Crystal  Space group  Method  Cell volume per atom [Å³ per atom]  experiment
Ti3PtN  R-3c  r2SCAN+rVV10  13.5  -
AgGe3Te4  Pm  r2SCAN+rVV10  25.7  -
Ba3Au8  Immm  r²SCAN  26.8  -
Sc3HfO  Pm-3m  GGA-PBEsol  17.6  -
garnet-type La3Sc2Ga3O12  -  r²SCAN  13.3  -
BaIn2Ge2  P-3m1  GGA-PBEsol  27.6  -
CePd2Al3  P6/mmm  r²SCAN  18.1  volume 18.08 Å³/atom (diffraction)
Ce3Pt3Bi4  I-43d  r²SCAN  25.7  -
Li2TiSiO5  Pnma  PBE0  10.1  -
V3Mn4Al  Im-3m  r2SCAN+rVV10  13.3  -
YCuSb2  P4/nmm  r2SCAN+rVV10  22.5  -
Ga2SiSe  I-42d  r2SCAN+rVV10  22.9  -
CaV2O5  Pmmn  r²SCAN  12.4  -
Ca3Ni2Sn7  Cmmm  GGA-PBEsol  23.6  -
Zr3FeCo8  R3m  r²SCAN  13.4  -
Zr2CdTl  P4/mmm  r²SCAN  21.9  -